DFT results

monoclinic BeZn2Te3 (Cc) was studied in SevenNet-0 (machine-learned potential), where its heat of formation equals -0.44 eV/atom.

Ni2In-type calcium hydride (P6_3/mmc) (relaxed from Cmcm) was studied in TPSS, where its V/N equals 10.9 Å^3/atom. Experimentally, CaH2 (Pnma) has a volume of 12.23 Å³/atom (293 K, diffraction).